First-principles data

As measured, Ba4Ag3Ge20 (Pm-3n) has a volume of 23.59 Å³/atom (diffraction). Calculations on Ba4Ag3Ge20 (space group Pm-3n) with HSE06+D3 yield a volume of 23 Å³ per atom.

With r2SCAN+D4, we obtain for titanium tin carbide MAX phase a volume of 15 Å³ per atom.

Experimentally, RbAuI3 (C2/m) has a volume of 40.85 Å³/atom (295 K, diffraction). Calculations on RbAuI3 (space group C2/m) with DFT-r2SCAN yield a volume of 42 Å³ per atom.

Calculations on Fe3C-type Pd3Si with PBE0 yield a volume of 14 Å³ per atom.

As measured, Sr2InNbO6 (P21/c) has a volume of 13.35 Å³/atom (diffraction). With r2SCAN+D4, we obtain for Sr2InNbO6 (space group P2_1/c) a volume of 13 Å³ per atom.

When V2C (Pbcn) is measured, the volume is 10.99 Å³/atom (diffraction). Calculations on divanadium carbide (space group Pbcn) with vdW-DF3-opt2 yield a volume of 11 Å³ per atom.

Measurements on TbMnO3 (Pnma) find a volume of 11.43 Å³/atom (diffraction). Calculations on terbium manganite (space group Pnma) with MS2 yield a volume of 11 Å³ per atom.

Calculations on chalcopyrite cadmium silicon phosphide with DFT-r2SCAN yield a volume of 21 Å³ per atom.

In experiments on Cd4As2Br3 (Pa-3), the volume is 27.95 Å³/atom (150 K, diffraction). With PBE+D3, we obtain for Cd4As2Br3 (space group Pa-3) a volume of 28 Å³ per atom.

In experiments on Tl2O3 (Ia-3), the volume is 14.62 Å³/atom (diffraction). With revTPSS, we obtain for thallium(III) oxide (space group Ia-3) a volume of 15 Å³ per atom.

Measurements on Na3PS4 (P-421c) find a volume of 21.44 Å³/atom (300 K, diffraction). With optB86b-vdW, we obtain for tetragonal Na3PS4 (space group P-421c) a volume of 21 Å³ per atom.

When DyNiSb (F-43m) is measured, the volume is 20.92 Å³/atom (diffraction). Calculations on DyNiSb (space group F-43m) with revPBE+D3 yield a volume of 20 Å³ per atom.